First-principles data

| Crystal | Space group | Case | Method | Remark | Result | experiment |
|---|---|---|---|---|---|---|
| tin platinum selenide (Sn3PtSe8) | P-3m1, no. 164 | V_Se (q = 0) (site 3 of 4), 36-atom cell, from the pure elements | PET-OMat-S (machine-learned potential) | doubtful: it includes the strain energy of another functional's geometry | formation energy E_f 1.56 eV | - |
| hafnium titanium carbide (Hf3TiC4) | Pmmm, no. 47 | - | DFT-PBE | - | average DOS within approximately ±0.4 eV of the Fermi level 0.147 states/eV per atom | - |
| zirconium tantalum carbide (ZrTa2C3) | Immm, no. 71 | (001) face, 19.3 Å film | PET-OMAD-S (machine-learned potential) | - | surface energy per unit area 4.09 J/m2 | - |
| ZrTiS6 | Pm | sheet, 2 layers | PBE+D3(BJ) | doubtful | ionization energy 5.77 eV | - |
| niobium vanadium silicide (Nb2VSi6) | C222, no. 21 | (001) face, 13.0 Å film | DFT-PBEsol | - | nearest-neighbor distance averaged over all atoms 2.519 angstrom; vertical distance between the film's topmost and bottommost nuclei 10.78 angstrom; minimum atomic pair distance r_min 2.491 angstrom | - |
| zinc-blende AlAs | F-43m, no. 216 | - | GFN1-xTB (tight binding) | - | cell volume per atom 21.7 Å^3/atom | volume = 22.67 Å³/atom (diffraction) |
| indium gallium aluminum phosphide (InGaAl2P4) | Cm, no. 8 | - | DFT-PBE | - | minimum atomic pair distance r_min 2.354 angstrom | - |
| cadmium mercury sulfide (CdHg4S5) | F222, no. 22 | - | PET-MAD-S 1.6+D3(BJ) (machine-learned potential) | - | cell volume per atom 25.6 Å^3/atom | - |
| In2AsSb | P-4m2, no. 115 | V_Sb (q = 0), 32-atom cell | DFT-HSE06 | - | total spin moment ms of the cell 1 μ_B; largest local magnetic moment (spin contribution) 0.043 μ_B | - |
| In2SiGeO7 | Cm, no. 8 | - | DFT-PBE | - | mixing energy relative to In2Si2O7 and In2Ge2O7 in the C2/m structure 5.121 meV atom⁻¹ | - |
| lanthanum manganese germanide (LaMn2Ge2) | I4/mmm, no. 139 | In_Ge, 1 in 10 | DFT-PBE | - | average DOS within approximately ±0.4 eV of the Fermi level 0.698 states/eV per atom; spin polarisation near the Fermi level -23.84 %; total spin moment ms of the cell 21.29 μ_B; largest local magnetic moment (spin contribution) 2.615 μ_B | - |
| lanthanum bismuth aluminum oxide (LaBiAl2O6) | I-42m, no. 121 | V_La (q = 0), 40-atom cell, from the pure elements | DFT-PBEsol | - | formation energy E_f 12.59 eV | - |
| Cu2InAlO4 | P-1 | Hg substituting for Al, 1 in 4 | PET-OMat-S (machine-learned potential) | - | substitution energy 6.41 eV | - |
| TaC | - | (001) film, about 13 Å thick, with Zr for the outermost Ta | DFT-PBE | - | average DOS within approximately ±0.2 eV of the Fermi level 0.306 states/eV per atom | - |
| tungsten titanium oxide (WTiO4) | P2/c, no. 13 | (001) face, 4.9 Å film | DFT-PBE | - | ionization energy 5.30 eV | - |
| Cs4F2ICl | P4/m, no. 83 | - | SevenNet-l3i5 (machine-learned potential) | doubtful: the cell and its end members may not have kept one structure | mixing energy relative to Cs2FI and Cs2FCl in the P4/mbm structure 7.186 meV atom⁻¹ | - |